DFT results

OFR2 gives HfFeIrIn (space group F-43m, no. 216) (ε_biax = +1.2% in the (110) plane) an average DOS within approximately ±0.2 eV of the Fermi level of 0.237 states/eV per atom, an average Fermi velocity of 2.221 10⁵ m/s, a strain energy per atom of 4.949 meV atom⁻¹ and a mean biaxial stress (tension positive) of 4.317 GPa. hybrid DFT (HSE06) predicts that CuAl2-type FeGe2 has an average DOS within approximately ±0.2 eV of the Fermi level of 0.249 states/eV per atom, a spin polarization around the Fermi energy of 31.82 % and a largest local magnetic moment (spin contribution) of 2.679 μB. Experimentally, FeGe2 (I4/mcm) has an ordered moment of 1.2 μB (for Fe). DFT-PBEsol predicts that Ti3W5 (space group C2, no. 5) has an average DOS within approximately ±0.2 eV of the Fermi level of 0.941 states/eV per atom, a GH of 82.81 GPa, a Young's modulus (Voigt–Reuss–Hill average) of 221.7 GPa, a Poisson's ratio (Voigt–Reuss–Hill average) of 0.339, a vL (polycrystal) of 4.903 km/s and a polycrystalline transverse sound velocity of 2.421 km/s. DFT (r2SCAN) gives MgSr2Al7 (space group P-4m2, no. 115) (using the MgLa2Al7 cell parameters) (remark: doubtful) an average DOS within approximately ±0.2 eV of the Fermi level of 0.226 states/eV per atom. SCAN gives Heusler TaCo2Al an average DOS within approximately ±0.2 eV of the Fermi level of 0.199 states/eV per atom, an average Fermi velocity of 5.192 10⁵ m/s, a spin polarization around the Fermi energy of 100 % and a largest local magnetic moment (spin contribution) of 1.164 μB. Measurements on it find an ordered moment of 0.75 μB (for Co). SOGGA gives NiWP2 (space group P63/mmc, no. 194) an average DOS within approximately ±0.2 eV of the Fermi level of 0.248 states/eV per atom. rev-vdW-DF2 gives NbAl (space group P21/m) (on the lattice of VAl) an average DOS within approximately ±0.2 eV of the Fermi level of 0.589 states/eV per atom and an average Fermi velocity of 3.989 10⁵ m/s. OFR2 predicts that BaLaSn2O6 (space group Fm-3m, no. 225) (remark: doubtful: the average over energy may be far from the value at the Fermi level itself, and can even change the other way) has an average DOS within approximately ±0.2 eV of the Fermi level of 1.919 states/eV per atom. DFT (LDA) gives HfCu4Al3 (space group P4/mmm, no. 123) (using the HfIr4Al3 cell parameters) an average DOS within approximately ±0.2 eV of the Fermi level of 0.302 states/eV per atom. hybrid DFT (HSE06) gives Sc2AgAl (space group P4/mmm, no. 123) (using the Sc2CuAl cell parameters) an average DOS within approximately ±0.2 eV of the Fermi level of 0.439 states/eV per atom and an average Fermi velocity of 5.095 10⁵ m/s. DFT-PBEsol predicts that Lu2TeS (space group R-3m, no. 166) has an average DOS within approximately ±0.2 eV of the Fermi level of 0.349 states/eV per atom, an average Fermi velocity of 3.954 10⁵ m/s, a GH of 38.07 GPa, a Young's modulus (Voigt–Reuss–Hill average) of 99.70 GPa, a C11 of 133.3 GPa and a C12 of 59.41 GPa. hybrid DFT (HSE06) predicts that La2PtCu (space group Amm2, no. 38) has an average DOS within approximately ±0.2 eV of the Fermi level of 0.742 states/eV per atom and an average Fermi velocity of 4.203 10⁵ m/s. DFT-PBEsol predicts that GdIrSi3 (space group I4mm) has an average DOS within approximately ±0.2 eV of the Fermi level of 0.315 states/eV per atom, a spin polarization around the Fermi energy of -13.77 % and a largest local magnetic moment (spin contribution) of 6.922 μB. hybrid DFT (HSE06) gives AlHf4N4 (space group I4/m, no. 87) (using the ScHf4N4 cell parameters) an average DOS within approximately ±0.2 eV of the Fermi level of 0.238 states/eV per atom. DFT (r2SCAN) predicts that 4H hexagonal Ag (uniaxial [11-20] strain of +2.4%, laterally clamped) has an average DOS within approximately ±0.2 eV of the Fermi level of 0.269 states/eV per atom, an average Fermi velocity of 14.12 10⁵ m/s, a strain energy per atom of 4.390 meV atom⁻¹ and a uniaxial normal stress (compression negative) of 3.189 GPa. r2SCAN+SOC predicts that TaMoSi (space group Fmmm) has an average DOS within approximately ±0.2 eV of the Fermi level of 0.752 states/eV per atom. r2SCAN-L gives PtCu2Al (space group P2/m, no. 10) an average DOS within approximately ±0.2 eV of the Fermi level of 0.338 states/eV per atom and an average Fermi velocity of 6.562 10⁵ m/s. SG4 predicts that Cd2SnSiBi4 (space group I-42m) has an average DOS within approximately ±0.2 eV of the Fermi level of 0.274 states/eV per atom. HSE03+SOC predicts that Ti4N3O (space group Cmmm, no. 65) has an average DOS within approximately ±0.2 eV of the Fermi level of 0.314 states/eV per atom. rev-vdW-DF2 gives ZrHfNbN3 (space group P3m1, no. 156) (ε_biax = -0.75% in the (0001) plane) an average DOS within approximately ±0.2 eV of the Fermi level of 0.347 states/eV per atom, a strain energy per atom of 1.879 meV atom⁻¹ and a mean biaxial stress (tension positive) of -3.412 GPa. HSE12+SOC predicts that LaAuZnGa2 (space group I-4m2, no. 119) has an average DOS within approximately ±0.2 eV of the Fermi level of 0.280 states/eV per atom. hybrid DFT (HSE06) predicts that Hf3C2 (space group R-3m, no. 166) has an average DOS within approximately ±0.2 eV of the Fermi level of 0.402 states/eV per atom. AM05 gives MnRuP4 (space group P2/m, no. 10) an average DOS within approximately ±0.2 eV of the Fermi level of 0.389 states/eV per atom, a spin polarization around the Fermi energy of -81.41 % and a largest local magnetic moment (spin contribution) of 1.021 μB. hybrid DFT (HSE06) gives MgAgAs (space group P4/nmm) (on the lattice of MgAgSb) an average DOS within approximately ±0.2 eV of the Fermi level of 0.061 states/eV per atom.